First-principles data

DFT-HSE06 run on orthorhombic ZnTa2O6 (space group Imm2, No. 44) finished: volume per atom = 12.1 A^3/atom [experiment: ZnTa2O6 (Pbcn): volume = 11.32 Å³/atom (diffraction)]
DFT-r2SCAN run on CrB-type NbB, +4.5% equibiaxial strain in (010), other strain components zero finished: frequency of the lowest Γ-point optical mode (negative values denote imaginary frequencies) = 180.2 cm^-1
DFT-PBEsol run on rhombohedral Ga4AlBN6 (space group R3, No. 146) finished: frequency of the lowest Γ-point optical mode (negative values denote imaginary frequencies) = 160.0 cm^-1, average high-frequency dielectric constant = 5.591, long-wavelength refractive index n∞ averaged over polarisation directions = 2.365, birefringence (ne − no) = 0.066
rev-vdW-DF2 run on L12 FePd3, at 10 GPa finished: mean density of states in a window of roughly ±0.2 eV centred on EF = 1.026 states/eV per atom, Fermi-surface average of vF = 2.809 10⁵ m/s, spin polarisation of the electronic states near the Fermi level = -53.61 %, maximum atom-resolved spin moment = 3.187 Bohr magnetons [experiment: FePd3 (Pm-3m) at ambient pressure: ordered moment = 2.86 μB (for Fe, ordered alloy, neutron diffraction)]